How well do first-principles methods describe CaCe(CO3)2F (C2/c)?

Volume. Calculations give 12.12 Å³/atom with r²SCAN+U. Measurements give 12.14 Å³/atom (diffraction).

Density. Calculations give 3.98 g/cm³ with r²SCAN+U. Experiment gives 3.9 g/cm³ (synchysite-(Ce), measured specific gravity, natural mineral), 3.92 g/cm³ (synchysite) and 3.99 g/cm³ (synchysite-(Ce), calculated from X-ray cell).